[PBE] Mg₂CdZnO₄ (magnesium cadmium zinc oxide) [P3m1], (112̄0) plane strained biaxially by +1.2%: calculated Eg = 0.8 eV
[GW (G0W0@PBE)] Na₂SnPbI₆ (sodium tin lead iodide) [P4/mmm]: calculated Eg = 1.0 eV
[PBE+D3(BJ)] W₂S₃Se [P3̄m1]: calculated Eg = 0.7 eV
[PBE] WNbSi₄ (tungsten niobium silicide) [P4/mmm]: calculated Eg = 0.0 eV
[r2SCAN] Cs₂K₃CuO₂Te [P4̄m2]: calculated Eg = 1.1 eV
[HSE06] Sc2SeTe2, sheet, -1.2% uniaxial strain in its plane, at right angles to a shortest lattice vector: calculated Eg = 1.2 eV
[r2SCAN] ZrTa2TiSi4 [Pmmm], at 6 GPa: calculated Eg = 0.0 eV
[PBE+D3(BJ)] selenium disulphide [C2], pressure: 2 GPa: calculated Eg = 1.1 eV
[PBEsol] PbHf₃Se₈ (lead hafnium selenide) [Cmmm], uniaxial [010] strain of -1.5%: calculated Eg = 0.0 eV
[PBE] Ba2ZrTiO6 [P4/mmm]: calculated Eg = 1.9 eV; vs experiment: Ba2ZrTiO6 (alloy, Pm-3m): band gap = 3.3 eV (diffuse reflectance)
[WC] 3R-tungsten(IV) sulfide: calculated Eg = 1.0 eV; vs experiment: optical gap = 2.07 eV (3R)
[PBE+D3] intermetallic BeHg₂Zn [P2₁], uniaxial [001] strain of -1%: calculated Eg = 0.0 eV
[HSE06@PBE] GeSi₂N₄ [Cc], (010) biaxial strain, ε∥ = +1%, ε⊥ = 0: calculated Eg = 4.4 eV
[PBEsol] BaSr₂Zr₃O₉ (barium strontium zirconium oxide) [P4/mmm]: calculated Eg = 3.2 eV
[HSE03] elemental silicon, freestanding sheet: calculated Eg = 0.0 eV
[HSE06] NaLi₂CuZrSe₄ [P4̄2m]: calculated Eg = 3.1 eV
[PBE] tetratin triphosphide [R3̄m], ε = +1.5% along [112̄0], all other strain components zero: calculated Eg = 0.0 eV
[r2SCAN] Ta₃CS₂ [Amm2]: calculated Eg = 0.0 eV
[LAK] MgSiPAs [R3m], (0001) plane strained biaxially by -1.5%: calculated Eg = 0.0 eV
[HSEsol] rutile TaO2 [P42/mnm]: calculated Eg = 0.0 eV; vs experiment: TaO2 (P42/mnm): band gap = 0.3 eV (film, spectroscopic ellipsometry)
[r2SCAN] intermetallic HfCu₃ [P6₃/mmc]: calculated Eg = 0.0 eV
[mBJ] PbSi₂C₃ [I4̄m2]: calculated Eg = 1.8 eV
[HSE06] Pb2SSe [P4/mmm], +2.4% biaxial strain in the (110) plane, other dimensions held: calculated Eg = 0.7 eV; vs experiment: unstrained PbS0.5Se0.5 (alloy, Fm-3m): band gap = 0.33 eV (300 K)
[HSE06@PBE] As2S3, sheet: calculated Eg = 1.7 eV